Simulation summary

tetragonal Hf3TiPd2 (#99), -2.4% (001) biaxial strain by MACE-MPA-0 (machine-learned potential) -> lowest optical phonon at the zone centre (negative if imaginary) 58.93 cm⁻¹
BaHOI (P63mc), at 1.5 GPa by r2SCAN+D4 -> calculated band gap 4.61 eV
magnesium monoxide (MgO), +2% uniaxial strain parallel to [001] by LAK -> volume 9.4 Å³ per atom; vs observed: unstrained MgO (Fm-3m): volume = 9.34 Å³/atom (diffraction)
Fe3As2 (P-3m1) by SevenNet-0 (machine-learned potential) -> lowest optical phonon at the zone centre (negative if imaginary) 69.43 cm⁻¹
cubic NaLi2Sb (#225) by HSE12 (remark: without LO-TO splitting) -> highest zone-center phonon 306 cm⁻¹
cubic HfTi3CN3 (#221) by HSE06 -> density of states within about 0.2 eV of the Fermi level 0.300 states/eV per atom, shear modulus (Hill average) 198.3 GPa, Young's modulus (Hill average) 485.8 GPa, elastic constant C11 583.2 GPa, elastic constant C12 149.6 GPa, elastic constant C44 186.9 GPa
tetragonal AgGa4AlS8 (#111) by PBEsol -> elastic constant C33 52.56 GPa, elastic constant C44 23.46 GPa, Poisson's ratio (Hill average) 0.273, longitudinal speed of sound in a polycrystal 4.411 km/s, transverse speed of sound in a polycrystal 2.466 km/s, elastic Debye temperature 295.7 K
Ag2ZnGeS4 (Pc) by PBEsol+D3(BJ) -> calculated band gap 1.13 eV; vs observed: Ag2ZnGeS4 (tetragonal, I-42m): band gap = 2.5 eV